First-principles data

We ran DFT (PBEsol) on FePt2Ni (space group P4/mmm) (under 4.5 GPa pressure) and found that its computed band-gap energy is 0.0 eV.
When beta-GeTe is calculated with HSE06 hybrid DFT, the computed band-gap energy is 0.6 eV. In experiments on GeTe (distorted rock salt, R3m), the band gap is 0.6 eV.
When MoSSe (space group Cm) is calculated with r²SCAN+D3(BJ), the computed band-gap energy is 0.8 eV. Experimentally, MoSSe (Janus 1H monolayer, P3m1) has an optical gap of 1.75 eV (monolayer, 77 K, photoluminescence).
When RuNbS4 (space group P-6m2) is calculated with DFT (PBEsol), the computed band-gap energy is 0.0 eV.
We ran DFT (PBE) on a two-dimensional (2D) nanosheet of HfPbTe2Se2 and found that its computed band-gap energy is 0.0 eV.
We ran DFT (PBE) on Ga3YN4 (space group Amm2) and found that its computed band-gap energy is 1.0 eV.
We ran HSE03 on In2AlP2As (space group P3m1) (on the lattice of In2GaP2As) and found that its computed band-gap energy is 1.2 eV.
When Sn7Si9 (space group R3m) ((0001) in-plane biaxial strain of -4.5%, no out-of-plane cell relaxation) is calculated with DFT-LDA, the computed band-gap energy is 0.0 eV.
When a sheet of Sb2Te3 is calculated with DFT-LDA, the computed band-gap energy is 0.6 eV.
When GaAlO3 (space group C2/m) (same cell size and shape as InAlO3) is calculated with vdW-DF-cx, the computed band-gap energy is 1.9 eV. As measured, GaAlO3 (alloy, R-3c) has a band gap of 6.45 eV (film, XPS energy-loss onset).
When Mg2GeSiO6 (space group Cc) is calculated with WC, the computed band-gap energy is 3.3 eV.
When PtS (space group P42/mmc) (+1% biaxial strain in the (001) plane) is calculated with GFN1-xTB (tight binding) (remark: doubtful: it relaxed to a cell whose proportions differ from the given one's by over 8%), the computed band-gap energy is 0.0 eV. Experiment gives unstrained PtS (P42/mmc) a band gap of 0.64 eV (thermal gap).
When TiNb2MoN4 (space group P2/m) is calculated with DFT (PBE), the computed band-gap energy is 0.0 eV.
We ran LAK on Sm2ZnVO6 (space group P4/mmm) and found that its computed band-gap energy is 0.0 eV.
When SrPtIn2 (space group Cmcm) is calculated with LDA (VWN), the computed band-gap energy is 0.0 eV.
When SnGeO4 (space group Cmmm) (+3% (001) biaxial strain) is calculated with rev-vdW-DF2, the computed band-gap energy is 0.1 eV.
When LaNi4Cu (space group P-6m2) is calculated with DFT (PBE), the computed band-gap energy is 0.0 eV. When LaNi4Cu (Haucke compound, P6/mmm) is measured, the band gap is 0 eV (a metal, no gap).
When In4N2PSb (space group Cm) (+1% biaxial strain in the (001) plane) is calculated with r²SCAN+SOC, the computed band-gap energy is 0.0 eV.
We ran r2SCAN meta-GGA on a sheet of Al2SeS and found that its computed band-gap energy is 2.1 eV.
We ran r2SCAN meta-GGA on Sn4SSe3 (space group Pmmm) and found that its computed band-gap energy is 0.0 eV. As measured, Sn4SSe3 (alloy, Pnma) has a band gap of 0.99 eV (77 K).
We ran DFT (PBE) on chalcopyrite MgSiN2 (space group I-42d) (under uniaxial strain of +0.5% in the [001] direction) and found that its computed band-gap energy is 3.5 eV. Experiment gives unstrained MgSiN2 (Pna21) a band gap of 5.6 eV (X-ray emission and absorption).
When Fe4BiP (space group P4mm) is calculated with revPBE, the computed band-gap energy is 0.0 eV.
We ran PBE0 on zinc-blende HgSe (space group F-43m) and found that its computed band-gap energy is 0.7 eV. Experiment gives HgSe (F-43m) a band gap of 0.0 eV (zero-gap material).
We ran HSE06+D3(BJ) on In5P2As2Sb (space group Imm2) and found that its computed band-gap energy is 0.5 eV.